Formula & Symmetry & System & Method & Result & measured \\
\hline
CuAu2Zn & P4/mmm & - & rMS-RPBEl & electronic density of states near the Fermi level (within about 0.2 eV) 0.304 states/eV per atom & - \\
SnCoGe & F-43m & - & HSE06 hybrid DFT & electronic density of states near the Fermi level (within about 0.2 eV) 0.402 states/eV per atom; ⟨v_F⟩ 7.602 10⁵ m/s & - \\
CoAlF6 & R-3 & - & rev-vdW-DF2 & electronic density of states near the Fermi level (within about 0.2 eV) 0.736 states/eV per atom; electron spin polarization in an energy window around E_F -100 %; maximum local spin moment 3.125 Bohr magnetons & - \\
beta-AuSe & - & - & optB88-vdW & electronic density of states near the Fermi level (within about 0.2 eV) 0.134 states/eV per atom & - \\
Ag2In & Cmcm & +0.75% biaxial strain in the (001) plane & WC & electronic density of states near the Fermi level (within about 0.2 eV) 0.270 states/eV per atom & - \\
SrPdNi4 & P-6m2 & - & optB88-vdW & electronic density of states near the Fermi level (within about 0.2 eV) 1.204 states/eV per atom; electron spin polarization in an energy window around E_F -41.67 %; maximum local spin moment 0.458 Bohr magnetons & - \\
ordered Mg0.25Cd0.25Zn0.5 & I4/mmm & cell parameters taken from MgAuZn2 & WC & electronic density of states near the Fermi level (within about 0.2 eV) 0.293 states/eV per atom; ⟨v_F⟩ 11.60 10⁵ m/s & - \\
Ta2C & R-3m & - & DFT-LDA & electronic density of states near the Fermi level (within about 0.2 eV) 0.606 states/eV per atom; ⟨v_F⟩ 3.946 10⁵ m/s & - \\
MnRh2Al3 & P4/mmm & +1.5% (001) biaxial strain, out-of-plane dimension fixed & PBEsol+SOC & electronic density of states near the Fermi level (within about 0.2 eV) 0.371 states/eV per atom; maximum local spin moment 2.382 Bohr magnetons; largest magnitude of the atomic orbital moment μ_L 0.036 Bohr magnetons & - \\
InP & Fm-3m & cell parameters taken from ScP & HSE06 hybrid DFT & electronic density of states near the Fermi level (within about 0.2 eV) 0.387 states/eV per atom; ⟨v_F⟩ 7.990 10⁵ m/s & - \\
BaNiSe3 & P63/mmc & - & LAK & electronic density of states near the Fermi level (within about 0.2 eV) 0.352 states/eV per atom & - \\
ZrIrCu & Cmcm & P = 5 GPa & HSE06 hybrid DFT & electronic density of states near the Fermi level (within about 0.2 eV) 0.465 states/eV per atom & - \\
CdGeBi2 & I-42d & - & r2SCAN+D3(BJ) & electronic density of states near the Fermi level (within about 0.2 eV) 0.081 states/eV per atom & - \\
TiCdGa2 & P4/mmm & - & r2SCAN meta-GGA & electronic density of states near the Fermi level (within about 0.2 eV) 0.336 states/eV per atom; ⟨v_F⟩ 6.126 10⁵ m/s & - \\
ScPt6Al & P4/mmm & - & HSE06 hybrid DFT & electronic density of states near the Fermi level (within about 0.2 eV) 0.493 states/eV per atom & - \\
W6ZnSi & Pm-3 & - & DFT (PBEsol) & electronic density of states near the Fermi level (within about 0.2 eV) 0.377 states/eV per atom; Voigt–Reuss–Hill shear modulus 149.5 GPa; isotropic Young's modulus in the Voigt–Reuss–Hill (VRH) scheme 381.7 GPa; C11 559.0 GPa; C12 147.5 GPa; C44 120.5 GPa & - \\
RuCuAl4 & R-3m & - & HSE06 hybrid DFT & electronic density of states near the Fermi level (within about 0.2 eV) 0.300 states/eV per atom & - \\
HfAlC2 & P4/mmm & - & r2SCAN meta-GGA & electronic density of states near the Fermi level (within about 0.2 eV) 0.581 states/eV per atom; ⟨v_F⟩ 4.593 10⁵ m/s; Voigt–Reuss–Hill shear modulus 117.1 GPa; isotropic Young's modulus in the Voigt–Reuss–Hill (VRH) scheme 297.0 GPa; C11 391.4 GPa; C12 146.8 GPa & - \\
Ba2Ag2In & Immm & - & r2SCAN+SOC & electronic density of states near the Fermi level (within about 0.2 eV) 0.652 states/eV per atom & - \\
HfCr2 & Fd-3m & - & MS2 & electronic density of states near the Fermi level (within about 0.2 eV) 0.578 states/eV per atom & - \\
CuPt2Si & C2/m & - & r2SCAN meta-GGA & electronic density of states near the Fermi level (within about 0.2 eV) 0.253 states/eV per atom & - \\
CdY3N & Pmmm & - & HSE06 hybrid DFT & electronic density of states near the Fermi level (within about 0.2 eV) 0.452 states/eV per atom; Voigt–Reuss–Hill shear modulus 37.35 GPa; isotropic Young's modulus in the Voigt–Reuss–Hill (VRH) scheme 94.38 GPa; Poisson's ratio (Voigt–Reuss–Hill average) 0.264; isotropic aggregate V_P 4.508 km s⁻¹; shear sound speed (polycrystalline) 2.554 km s⁻¹ & - \\
TaNb2N & Cmmm & cell parameters taken from TaCr2N & r2SCAN+rVV10 & electronic density of states near the Fermi level (within about 0.2 eV) 0.498 states/eV per atom; ⟨v_F⟩ 5.229 10⁵ m/s & - \\
RaAu2Cl6 & Immm & - & vdW-DF-cx & electronic density of states near the Fermi level (within about 0.2 eV) 0.169 states/eV per atom & - \\
MgLaCu2 & R-3m & - & DFT-LDA & electronic density of states near the Fermi level (within about 0.2 eV) 0.672 states/eV per atom; ⟨v_F⟩ 4.696 10⁵ m/s & - \\
Ge2SiC & P-4m2 & at 12 GPa & DFT-LDA & electronic density of states near the Fermi level (within about 0.2 eV) 0.060 states/eV per atom & - \\
Hf2ZrSeTe5 & P3m1 & - & rVV10 & electronic density of states near the Fermi level (within about 0.2 eV) 0.257 states/eV per atom; Voigt–Reuss–Hill shear modulus 19.63 GPa; isotropic Young's modulus in the Voigt–Reuss–Hill (VRH) scheme 48.35 GPa; C11 76.64 GPa; C12 16.66 GPa; C13 13.67 GPa & - \\
YCo3B2 & P6/mmm & P = 15 GPa & HSEsol & electronic density of states near the Fermi level (within about 0.2 eV) 0.290 states/eV per atom & - \\
Cr7Ge & Pm-3 & +1% biaxial strain in the (001) plane & r2SCAN+SOC & electronic density of states near the Fermi level (within about 0.2 eV) 0.771 states/eV per atom; energy relative to the unstrained structure 3.915 meV per atom; direction-averaged in-plane stress σ_ip (positive for tension) 5.298 GPa & - \\
L10 FePt & P4/mmm & +3% uniaxial strain along [100] & AM05 & electronic density of states near the Fermi level (within about 0.2 eV) 0.692 states/eV per atom; ⟨v_F⟩ 4.770 10⁵ m/s; electron spin polarization in an energy window around E_F -43.99 %; maximum local spin moment 2.887 Bohr magnetons; axial stress under uniaxial loading (tensile positive) 8.040 GPa & FePt (P4/mmm): ordered moment 2.8 μB (for Fe, by neutron diffraction, on a bulk sample) \\
Ti2S3 & R-3m & - & DFT-LDA & electronic density of states near the Fermi level (within about 0.2 eV) 0.408 states/eV per atom & - \\
Ir2CuZn & P4mm & - & HSE06 hybrid DFT & electronic density of states near the Fermi level (within about 0.2 eV) 0.458 states/eV per atom; ⟨v_F⟩ 5.022 10⁵ m/s; Voigt–Reuss–Hill shear modulus 100.7 GPa; isotropic Young's modulus in the Voigt–Reuss–Hill (VRH) scheme 258.1 GPa; C11 417.4 GPa; C12 101.4 GPa & - \\